* orthorhombic Rh3Te2 (space group Cmcm, No. 63): DFT-r2SCAN (remark: without LO-TO splitting) maximum zone-center phonon frequency (no LO-TO splitting) 213 cm^-1
* tetragonal O6Pb2TiZr (space group I4mm, No. 107): DFT-r2SCAN (remark: has imaginary modes; without LO-TO splitting) maximum zone-center phonon frequency (no LO-TO splitting) 809 cm^-1
* monoclinic Bi2CaO8Ru (space group P2/m, No. 10): DFT-r2SCAN (remark: without LO-TO splitting) maximum zone-center phonon frequency (no LO-TO splitting) 641 cm^-1
* orthorhombic InScSe3 (space group Cmc21, No. 36): r²SCAN+rVV10 (remark: without LO-TO splitting) maximum zone-center phonon frequency (no LO-TO splitting) 279 cm^-1
* BiHfSnO6 (space group P42nm): DFT-r2SCAN (remark: has imaginary modes; without LO-TO splitting) maximum zone-center phonon frequency (no LO-TO splitting) 732 cm^-1
* tetragonal BeHgSe2 (space group P-4m2, No. 115): DFT-r2SCAN (remark: without LO-TO splitting) maximum zone-center phonon frequency (no LO-TO splitting) 481 cm^-1
* Rb3AlO3 (space group C2/m): DFT-r2SCAN (remark: without LO-TO splitting) maximum zone-center phonon frequency (no LO-TO splitting) 743 cm^-1
* triclinic LaNaO8S2 (space group P-1, No. 2): DFT-r2SCAN (remark: without LO-TO splitting) maximum zone-center phonon frequency (no LO-TO splitting) 1174 cm^-1
* triclinic C10H12Br2CuN4O2 (space group P-1, No. 2): r²SCAN+rVV10 (remark: without LO-TO splitting) maximum zone-center phonon frequency (no LO-TO splitting) 3217 cm^-1
* tetragonal FeNO (space group I4/mmm, No. 139): DFT-r2SCAN (remark: without LO-TO splitting) maximum zone-center phonon frequency (no LO-TO splitting) 2040 cm^-1
* A15 AuZr3: DFT-r2SCAN (remark: without LO-TO splitting) maximum zone-center phonon frequency (no LO-TO splitting) 234 cm^-1
* orthorhombic CrInO4 (space group Cmcm, No. 63): r²SCAN+U (remark: without LO-TO splitting) maximum zone-center phonon frequency (no LO-TO splitting) 923 cm^-1
* monoclinic K2O9Ti4 (space group C2/m, No. 12): DFT-r2SCAN (remark: without LO-TO splitting) maximum zone-center phonon frequency (no LO-TO splitting) 924 cm^-1
* c-HfO2: DFT-r2SCAN (remark: without LO-TO splitting) maximum zone-center phonon frequency (no LO-TO splitting) 593 cm^-1; vs measured: HfO2 (P21/c): highest zone-centre phonon 773 cm⁻¹ (Raman scattering)
* hexagonal Sb2Te (space group P-3m1, No. 164): r²SCAN+rVV10 (remark: without LO-TO splitting) maximum zone-center phonon frequency (no LO-TO splitting) 175 cm^-1; vs measured: Sb2Te (P-3m1): highest zone-centre phonon 162 cm⁻¹ (film, Raman at room temperature)
* TlErP2Se6 (space group P21): r²SCAN+rVV10 (remark: without LO-TO splitting) maximum zone-center phonon frequency (no LO-TO splitting) 506 cm^-1
* monoclinic Cu2K2S4Th (space group C2/m, No. 12): DFT-r2SCAN (remark: without LO-TO splitting) maximum zone-center phonon frequency (no LO-TO splitting) 310 cm^-1
* monoclinic MgMnO5P (space group Cc, No. 9): r²SCAN+U (remark: without LO-TO splitting) maximum zone-center phonon frequency (no LO-TO splitting) 1096 cm^-1
* Ca5N2Se2 (space group C2/m): DFT-r2SCAN (remark: without LO-TO splitting) maximum zone-center phonon frequency (no LO-TO splitting) 413 cm^-1
* antifluorite Rb2S (space group Fm-3m): r²SCAN+rVV10 (remark: without LO-TO splitting) maximum zone-center phonon frequency (no LO-TO splitting) 155 cm^-1
* rhombohedral F6LiRu (space group R-3, No. 148): DFT-r2SCAN (remark: without LO-TO splitting) maximum zone-center phonon frequency (no LO-TO splitting) 663 cm^-1
* monoclinic Au2F8Ni (space group P21/c, No. 14): r²SCAN+U (remark: without LO-TO splitting) maximum zone-center phonon frequency (no LO-TO splitting) 647 cm^-1
* rhombohedral O3SnSr (space group R-3c, No. 167): DFT-r2SCAN (remark: has imaginary modes; without LO-TO splitting) maximum zone-center phonon frequency (no LO-TO splitting) 767 cm^-1
* tetragonal Ag2BeSiTe4 (space group I-4, No. 82): r²SCAN+rVV10 (remark: without LO-TO splitting) maximum zone-center phonon frequency (no LO-TO splitting) 438 cm^-1
* monoclinic LiMoO4Rb (space group Cc, No. 9): DFT-r2SCAN (remark: without LO-TO splitting) maximum zone-center phonon frequency (no LO-TO splitting) 934 cm^-1
* trigonal H12N8NiO6 (space group P-3c1, No. 165): r²SCAN+rVV10 (remark: without LO-TO splitting) maximum zone-center phonon frequency (no LO-TO splitting) 3448 cm^-1
* Li2ZnSiO4 (space group P21/c): DFT-r2SCAN (remark: without LO-TO splitting) maximum zone-center phonon frequency (no LO-TO splitting) 1025 cm^-1
* Ba4CaSe5 (space group R-3m): r²SCAN+rVV10 (remark: without LO-TO splitting) maximum zone-center phonon frequency (no LO-TO splitting) 218 cm^-1
* tetragonal K2RaSnTe4 (space group I-42m, No. 121): r²SCAN+rVV10 (remark: has imaginary modes; without LO-TO splitting) maximum zone-center phonon frequency (no LO-TO splitting) 174 cm^-1
* tetragonal Ga2MgTe4 (space group P-42m, No. 111): r²SCAN+rVV10 (remark: without LO-TO splitting) maximum zone-center phonon frequency (no LO-TO splitting) 276 cm^-1
* monoclinic NbO4Rh (space group P2/c, No. 13): DFT-r2SCAN (remark: without LO-TO splitting) maximum zone-center phonon frequency (no LO-TO splitting) 769 cm^-1
* monoclinic C6CoN6Rb3 (space group P21/c, No. 14): DFT-r2SCAN (remark: without LO-TO splitting) maximum zone-center phonon frequency (no LO-TO splitting) 2206 cm^-1